{"formula": "Sb₂SSeI₂", "sg": "Pmn2₁", "case": "V_S (q = 0) defect, 24-atom cell", "xc": "HSE06@PBE", "calculated maximum gap around the Fermi energy [eV]": 1.913, "calculated highest occupied to lowest unoccupied eigenvalue gap [eV]": 1.913}
{"formula": "GaBSb₂", "sg": "P3m1", "case": "V_Ga (q = 0) defect (site 2 of 2), 32-atom cell", "xc": "WC", "N(E) within ~0.4 eV of E_F [states/eV per atom]": 0.156}
{"formula": "Ti₃Pb", "sg": "P6₃/mmc", "xc": "DFT (LDA)", "calculated band-gap energy [eV]": 0.00}
{"formula": "GeCrTe₃", "sg": "R-3", "xc": "MACE-MPA-0+D3(BJ) (machine-learned potential)", "mean atomic volume [A^3/atom]": 26.7, "measured": "volume = 27.36 Å³/atom (270 K, diffraction)"}
{"formula": "ordered Al₀.₇₅In₀.₂₅Sb", "sg": "P-43m", "case": "As_Sb defect, 1 in 16", "xc": "revPBE", "remark": "doubtful: it includes the strain energy of another functional's geometry", "energy of substitution [eV]": -0.36}
{"formula": "LaPtGa", "sg": "P-62m", "xc": "DFT-r2SCAN", "N(E) within ~0.4 eV of E_F [states/eV per atom]": 0.573}
{"formula": "TiMoN₂", "sg": "P-3m1", "case": "(10-10)-oriented surface, 12.3 Å film", "xc": "r2SCAN+SOC", "N(E) within ~0.2 eV of E_F [states/eV per atom]": 0.351}
{"formula": "rutile TiO2", "sg": "P42/mnm", "case": "(001) surface, 5.9 Å film", "xc": "DFT-PBEsol", "specific surface energy [J/m²]": 1.10, "measured": "TiO2 (rutile, P42/mnm): mean surface energy = 2.2 J/m² (anhydrous surface)"}
{"formula": "Pt6SiGe3", "sg": "C2/m", "xc": "DFT-PBEsol", "mean atomic volume [A^3/atom]": 15.7}
{"formula": "ordered Sn₀.₅Si₀.₅C", "sg": "P3m1", "case": "C_Si (q = 0) defect (site 3 of 3), 36-atom cell, from the pure elements", "xc": "BLYP", "remark": "doubtful: it includes the strain energy of another functional's geometry", "formation energy [eV]": 3.91}
{"formula": "Sc2Ge2S5", "sg": "P-3m1", "case": "sheet, 2 layers", "xc": "DFT (LDA)", "calculated minimum direct band gap [eV]": 0.875}
{"formula": "corundum-type Ti₂O₃", "case": "(0001)-oriented surface, 9.3 Å film", "xc": "DFT-PBE", "vacuum work function [eV]": 3.19, "measured": "Ti2O3 (R-3c): work function = 3.9 eV (single crystal, (10-12) face, UHV cleaved)"}
{"formula": "Nb2W2MoS10", "sg": "Cm", "case": "sheet, 2 layers", "xc": "rVV10", "N(E) within ~0.2 eV of E_F [states/eV per atom]": 0.384}
{"formula": "Sn₃GeSi₂N₈", "sg": "Pm", "case": "Sn_Si (q = 0) defect (site 1 of 2), 28-atom cell, from the pure elements", "xc": "DFT-r2SCAN", "remark": "doubtful: it includes the strain energy of another functional's geometry", "formation energy [eV]": 3.23}
{"formula": "ordered Hg₀.₅Zn₀.₅Te", "sg": "R3m", "case": "Au_Zn defect, 1 in 7", "xc": "PET-MAD-S 1.6 (machine-learned potential)", "energy of substitution [eV]": 1.34}
{"formula": "In", "case": "(111) surface slab, about 10 Å thick, with Mg for the outermost In", "xc": "DFT (LDA)", "remark": "doubtful", "N(E) within ~0.2 eV of E_F [states/eV per atom]": 0.374}